Computed values

formula, symmetry, case, method, remark, result, observed
hexagonal ScNiGa, P-62m, [1-100] axis strained uniaxially by -3%, DFT (PBEsol), -, uniaxial stress σ (positive in tension) -3.806 GPa, -
tetragonal CdTa2Mo, P4/mmm, -, DFT (PBEsol), -, atomic volume 18 Å3/atom, -
tetragonal FeCo5Ge2, I4/mmm, -, DFT (PBEsol), -, net magnetization 1.1 μ_B/atom, -
tetragonal MgTe, P42/mnm, [100] axis strained uniaxially by +0.5%, hybrid DFT (HSE06), "doubtful: the k-points may have missed a band edge, or a crossing of bands", calculated band gap 3.3 eV, unstrained MgTe (phase not stated): band gap 3.5 eV (approximate value)
monoclinic RuNiCo4, C2/m, in the RuIrCo4 lattice, BEEF-vdW, -, net magnetization 1.5 μ_B/atom, -
trigonal Al2B6N5P3, P3m1, "+2% [1-100] uniaxial strain, lateral dimensions fixed", hybrid DFT (HSE06), -, calculated band gap 1.1 eV, -
tetragonal HfMoN2, P4/mmm, -, LDA+SOC, -, density of states within about 0.2 eV of the Fermi energy 0.621 states/eV per atom, -
orthorhombic Fe2CoNi5, Pmmm, -, EAM (force field), -, atomic volume 11 Å3/atom, -
triclinic PdAgSn6, P-1, -, DFT (PBEsol), -, atomic volume 24 Å3/atom, -
tetragonal Ta2CrCo, P4/mmm, -, HISS, -, frequency of the lowest Γ-point optical mode (negative values denote imaginary frequencies) 100.5 cm^-1, -
monoclinic GdHO2, P21/m, -, DFT (PBEsol), -, net magnetization 1.8 μ_B/atom, -
hexagonal BaTiSe3, P63/mmc, [0001] axis strained uniaxially by +2%, vdW-DF-cx, -, density of states within about 0.2 eV of the Fermi energy 0.322 states/eV per atom, -
rhombohedral HgGa4As4S, R3m, +2.4% biaxial (10-10) strain at constant perpendicular cell length, hybrid DFT (HSE06), -, calculated band gap 0.7 eV, -
WSSe, R3m, -, GFN1-xTB (tight binding), -, atomic volume 18 Å3/atom, -
monoclinic TiRh2Al5, P2/m, -, DFT (r2SCAN), -, average Rh-site bond length (12 nearest neighbors) 2.747 Å, -
cubic CuSi, F-43m, -, DFT (PBEsol), -, E_form 0.6 eV/atom, -
hexagonal HfRuSi, P-62m, -, PET-MAD-S 1.6 (machine-learned potential), -, atomic volume 16 Å3/atom, -
Mo3TaSe4Te4, Pm, -, DFT (LDA), doubtful: it includes the strain energy of another functional's geometry, E_form -0.5 eV/atom, -
Y2Ga4ScAlN8, Amm2, -3% uniaxial strain along [001], DFT (PBEsol), -, photon energy at which the absorption coefficient reaches 10 μm⁻¹ 3.151 eV; R(589 nm) 24.22 %; index of refraction n for 589 nm light 2.935; optical constant k at λ = 589 nm 0.087; index of refraction n for 193 nm light 2.058; optical constant k at λ = 193 nm 1.955, -
tetragonal Pu2Rh2In, P4/mbm, -, HISS, -, calculated band gap 0.0 eV, -
AlB2-type CrB2, P6/mmm, -, SevenNet-0 (machine-learned potential), -, C44 22.13 GPa; Poisson's ratio (Hill) 0.432; polycrystalline longitudinal elastic wave velocity vl 8.108 km s⁻¹; polycrystalline transverse sound velocity 2.806 km s⁻¹; Debye temperature from elastic constants 481.6 K, "C44 143.1 GPa (single crystal, 300 K, rectangular parallelepiped resonance), Poisson's ratio 0.206 (single crystal, 300 K, rectangular parallelepiped resonance), Debye temperature 726 K"
Pt2NiAgTi8, P2/m, -, EAM (force field), -, bulk modulus B0 121 GPa, -
rhombohedral ordered Mg0.5Zn0.5La2Ag, R-3m, [0001] axis strained uniaxially by +0.5%, DFT (r2SCAN), -, average transverse strain -0.124 %, -
tetragonal GdAgOSe, P4/nmm, -, SevenNet-0 (machine-learned potential), -, bulk modulus B0 78 GPa, -
In2SnI6, R3, -, SCAN+rVV10, -, direction-averaged hole mass mh (harmonic mean) 1.128 m₀, -
trigonal MgGeIn2O5, P3m1, -, hybrid DFT (HSE06), doubtful: it includes the strain energy of another functional's geometry, E_form -1.5 eV/atom, -
cubic ordered RuSi1.5Ge0.5, Pn-3m, -, MACE-MPA-0 (machine-learned potential), without LO-TO splitting, highest Γ-point phonon frequency 296 cm^-1, -
triclinic C7H3ClN2O2, P-1, under an applied pressure of 1.5 GPa, r2SCAN+D3(BJ), doubtful, effective mass of electrons 7.19 m₀, -
trigonal PdNi8CuSn2, P3m1, -, HISS, -, atomic volume 12 Å3/atom, -
calcite-type NiCO3, -, [1-100] axis strained uniaxially by +1%, DFT (r2SCAN), not the ground state, a-axis length 4.630 Å; c 14.55 Å; ρ 4.405 g/cm³; mean distance to the closest neighbouring atom 1.444 Å; d_min(Ni–first shell) 2.061 Å; maximum first-shell bond length around nickel 2.076 Å, "unstrained NiCO3 (R-3c): density 4.3886 g/cm³ (X-ray density); unstrained NiCO3 (calcite type, R-3c): a = 4.598, c = 14.723 Å (299 K, X-ray diffraction)"
tetragonal MnFe4Co2Ni, I4/mmm, -, rVV10, without LO-TO splitting, highest Γ-point phonon frequency 308 cm^-1, -
tetragonal ordered Ir3Sn0.5Ge0.5, P4/nbm, -, DFT (PBEsol), -, atomic volume 15 Å3/atom, -